crystal, symmetry, case, functional, remark, result, expt.
monoclinic Cd3 S1 Se2, #12, -, HISS+SOC, -, calculated direct band gap 1.061 eV, -
tetragonal Ag2 Co1 Sn1 Te4, #121, -, PBEsol+SOC, not the ground state, magnetization M 0.32 μ_B/atom, -
orthorhombic Ag2 Ti1, #65, -, PBEsol, doubtful, maximum atom-resolved spin moment 1.147 μ_B, -
tetragonal BZO, #140, ε_biax = +1.5% in the (001) plane, PBEsol, -, calculated direct band gap 3.100 eV, "unstrained BaZrO3 (cubic perovskite, Pm-3m): smallest direct gap 4.86 eV (UV-visible transmittance)"
rhombohedral tungsten disulphide, -, -, SCAN+rVV10, -, volume per atom 18.0 Å3/atom, volume 17.74 Å³/atom (diffraction)
ramsdellite titania, -, at a pressure of 20 GPa, SCAN+rVV10, -, calculated direct band gap 2.718 eV, "TiO2 (anatase, I41/amd) at ambient pressure: smallest direct gap 3.5 eV"
cubic As1 Rh2, #225, -, HSE12, without LO-TO splitting, ω_max(Γ) 253 cm-1, -
tetragonal ordered In₀.₅Al₀.₅P₀.₇₅As₀.₂₅, #115, -, HSE12s, without LO-TO splitting, ω_max(Γ) 430 cm-1, -